First-principles data

Formula; Symmetry; Case; Theory; Remark; Highest optical phonon frequency at Γ [cm⁻¹]; observed
Mo2Nb; P-3m1; shear strain of +3% between the [1-100] and [0001] directions; DFT-PBE; without LO-TO splitting; 236; -
Ga5P2As2Sb; R3m; -; GFN1-xTB (tight binding); without LO-TO splitting; 321; -
MoCoAl2; P4/mmm; -; MACE-MPA-0 (machine-learned potential); without LO-TO splitting; 310; -
Sb2SeTe2; -; ultrathin sheet, ε_biax = -3% in plane; PET-OMat-S (machine-learned potential); without LO-TO splitting; 189; -
O3-sodium cobalt oxide; -; -; DFT-PBE; without LO-TO splitting; 557; highest zone-centre phonon 586 cm⁻¹ (powder, Raman scattering)
titanium monosilicide; Cmmm; under uniaxial strain of -0.8% in the [001] direction; PET-MAD-S 1.6 (machine-learned potential); without LO-TO splitting; 371; -
CoRu; P2/m; -; MACE-MPA-0 (machine-learned potential); without LO-TO splitting; 208; -
Ni4SiSn; P-6m2; -; SevenNet-l3i5 (machine-learned potential); without LO-TO splitting; 301; -
Cs2AgTlCl6; P4/mmm; -; SevenNet-0 (machine-learned potential); without LO-TO splitting; 226; -
Cu2Li3O6Sb; C2/m; -; PET-OMat-S (machine-learned potential); without LO-TO splitting; 633; -
titanium mononitride; -; constrained to the HfN lattice; DFT-PBEsol; without LO-TO splitting; 318; -
BaPbSn2O6; Amm2; -0.5% biaxial strain in the (001) plane; DFT (r2SCAN); without LO-TO splitting; 718; -
Cu3Au-type Cu3Pd; -; biaxial ε∥ = +2%, (001) plane; MEAM (force field); without LO-TO splitting; 211; -
AlGa2InSb4; Pmm2; at 2 GPa; DFT-PBEsol; without LO-TO splitting; 332; -
CoGeNiSi; Pm; -; PET-OMat-S (machine-learned potential); without LO-TO splitting; 378; -
hcp elemental silver; P63/mmc; biaxial ε∥ = +3%, (0001) plane; PET-OMat-S (machine-learned potential); without LO-TO splitting; 157; -
CGeSn2; P-4m2; -; DFT-PBEsol; without LO-TO splitting; 473; -
Co4NbTa; F-43m; -; PET-OMat-S (machine-learned potential); without LO-TO splitting; 356; -
SnO; Pmn21; +3.6% shear strain between [001] and [100]; PBE+D3(BJ); without LO-TO splitting; 463; -
cubic potassium tantalum oxide; -; biaxial ε∥ = +2.4%, (111) plane; DFT-PBE; without LO-TO splitting; 488; unstrained KTaO3 (Pm-3m): highest zone-centre phonon 546 cm⁻¹ (single crystal, 300 K, hyper-Raman scattering)
GaS4SbSn; I-4m2; -; PET-MAD-S 1.6 (machine-learned potential); without LO-TO splitting; 241; -
BiO6RuSr2; Fm-3m; -; PET-OMat-S (machine-learned potential); "not the ground state; without LO-TO splitting"; 703; -
NiAs-type AuSn; -; under uniaxial strain of -1% in the [11-20] direction; DFT-PBEsol; without LO-TO splitting; 161; -
Fe2InO6Y; R32; -; SevenNet-0 (machine-learned potential); without LO-TO splitting; 576; -